Simulation summary

Q: What does r2SCAN+rVV10 give for Cl6 Na2 Ti1 [R-3]?
A: The computed band gap is 2.5 eV.

Task: estimate the HSE06 result for ZrI3 [P63/mcm].
Answer: computed band gap 0.0 eV

Task: estimate the HSE06 result for Al2 As1 Te1 [P6<sub>3</sub>/mmc].
Answer: computed band gap 1.6 eV

Experiment gives CuInS2 (I-42d) a band gap of 1.53 eV (chalcopyrite, single crystal, 300 K, spectroscopic ellipsometry).
Task: estimate the DD-r2SCANH with spin-orbit coupling result for chalcopyrite CuInS<sub>2</sub> [I-42d].
Answer: computed band gap 1.1 eV

Task: estimate the HSE06 result for Ba2 Co1 N2 Rh1 [P-3m1].
Answer: computed band gap 1.4 eV

As measured, Na3Sb (P63/mmc) has a band gap of 1.1 eV (hexagonal, n-type photocathode).
Q: What does HSE06 give for hexagonal Na<sub>3</sub>Sb?
A: The computed band gap is 1.0 eV.

Q: What does r2SCAN give for C4 Mo1 Ti1 V2 [P3m1]?
A: The computed band gap is 0.0 eV.

Task: estimate the HSE06 result for Fe1 Sb1 Te1 [P2<sub>1</sub>/c].
Answer: computed band gap 0.0 eV